Calculated properties

1. 2H-SnS2 [P-3m1], +1.6% uniaxial strain along [11-20]: r²SCAN+D3(BJ) volume per atom 23.1 A^3/atom
2. HfZrNbN3 [P63mc, #186]: DFT-HSE06 electronic density of states near the Fermi level (within about 0.4 eV) 0.146 states/eV per atom
3. TaRuZnNi [Pmmm]: DFT-r2SCAN electronic density of states near the Fermi level (within about 0.2 eV) 0.600 states/eV per atom, ⟨vF⟩ 3.266 10⁵ m/s, Drude plasma energy ħω_p averaged over directions 3.934 eV, (ρλ)_avg over directions 13.01 10⁻¹⁶ Ω m²
4. MgSnO3 [Amm2, #38]: DFT-r2SCAN volume per atom 16.7 A^3/atom
5. SrPt3Tl2 [P6/mmm]: DFT-PBEsol formation energy per atom -0.36 eV per atom
6. InAl3P3Sb [P3m1, #156]: MS2 orientationally averaged effective hole mass (harmonic average) 0.305 m_e
7. HfTiSi [Fmmm, #69]: DFT-r2SCAN λ 0.266, electron mean free path at room temperature 9.495 nm
8. NaMgBN2 [I-4m2, #119]: DD-RSH-CAM theoretical band gap 4.53 eV
9. SrSiTeO6 [P-6c2, #188], on the lattice of BaSiTeO6: HSE06+BSE binding energy Eb of the lowest-energy direct exciton 1.139 eV, RI at 589 nm (incl. excitons) 1.871
10. MgMoN2 [P63/mmc], -1% uniaxial strain along [0001]: DFT-r2SCAN (remark: without LO-TO splitting) highest-frequency Γ mode without LO–TO splitting 803 cm-1
11. 4Hb-TaS2 [P63/mmc], +0.5% biaxial strain in the (0001) plane: rVV10 electronic density of states near the Fermi level (within about 0.4 eV) 0.556 states/eV per atom, elastic strain energy 0.687 meV atom⁻¹, ⟨σ∥⟩ (tension positive) 1.096 GPa
12. Ni2InF8 [C2/m, #12]: rVV10 (remark: not the ground state; doubtful) formation energy per atom -2.01 eV per atom
13. SrAg2Zn [R-3m, #166]: N12 electronic density of states near the Fermi level (within about 0.2 eV) 0.447 states/eV per atom, ⟨vF⟩ 8.012 10⁵ m/s
14. ZnGePSb [Cc, #9]: DFT-PBEsol formation energy per atom -0.07 eV per atom
15. AlGa3N3As [Cm, #8], on the lattice of AlGa3N3P: DFT-r2SCAN (remark: without LO-TO splitting) highest-frequency Γ mode without LO–TO splitting 625 cm-1
16. YCuGa5 [P4/mmm, #123]: DFT-PBEsol volume per atom 17.5 A^3/atom
17. Sr3Ti2GeO9 [P-3m1, #164], on the lattice of Sr3Ti2SnO9: DFT-r2SCAN theoretical band gap 2.52 eV
18. Cs2BiOF5 [I4mm], on the lattice of Cs2SbOF5: DFT-HSE06 theoretical band gap 3.61 eV
19. TiNb2Mn3 [P4/mmm, #123], +1% uniaxial strain along [100], other dimensions held: SevenNet-l3i5 (machine-learned potential) lowest zone-centre optic mode frequency (negative when imaginary) 78.53 cm-1
20. Sc3As2S [Immm, #71], -1% biaxial strain in the (100) plane: DFT-PBEsol elastic strain energy 2.414 meV atom⁻¹, ⟨σ∥⟩ (tension positive) -2.071 GPa
21. Cs2CN2 [C2/m, #12]: DFT-HSE06 volume per atom 24.7 A^3/atom
22. In2Ga3P4Sb [R3m, #160], +1.6% biaxial strain in the (0001) plane: DFT-HSE06 theoretical minimum direct band gap 0.330 eV, elastic strain energy 5.795 meV atom⁻¹, ⟨σ∥⟩ (tension positive) 2.346 GPa
23. ordered Si0.5Ge0.125Sn0.375 [R3m, #160], +2% biaxial strain in the (0001) plane, other dimensions held: DFT-PBEsol electronic density of states near the Fermi level (within about 0.2 eV) 0.168 states/eV per atom, ⟨σ∥⟩ (tension positive) 2.541 GPa
24. NaBaHgBi [F-43m, #216]: DFT-HSE06 theoretical band gap 1.08 eV
25. Zr2NbVW2 [C2/m, #12]: PET-OMAD-S (machine-learned potential) Γ-point frequency of the computational cell's topmost phonon branch 304.9 cm-1, alloy formation enthalpy from the Imma parent compounds ZrNbW and ZrVW 8.586 meV atom⁻¹
26. rutile SnO2 [P42/mnm, #136], -0.8% uniaxial strain along [110]: DFT-PBEsol volume per atom 12.1 A^3/atom; vs experiment: unstrained SnO2 (P42/mnm): volume 11.92 Å³/atom (diffraction)
27. Sr3Zn3BiAs2H3 [R3, #146]: DFT-PBEsol average electron effective mass 0.10 m_e
28. W2RuN [P-6m2, #187]: MS-PBEl theoretical band gap 0.00 eV
29. CsLiGeF6 [P312, #149]: SevenNet-l3i5 (machine-learned potential) (remark: without LO-TO splitting) highest-frequency Γ mode without LO–TO splitting 565 cm-1
30. TiTaNbAl [F-43m, #216]: DFT (LDA) formation energy per atom -0.14 eV per atom
31. NiCuTe [F-43m, #216]: LDA+SOC electronic density of states near the Fermi level (within about 0.2 eV) 0.520 states/eV per atom, ⟨vF⟩ 5.732 10⁵ m/s
32. In3Ga5Se5S3 [P3m1], at 1 GPa: rVV10 lowest zone-centre optic mode frequency (negative when imaginary) 15.61 cm-1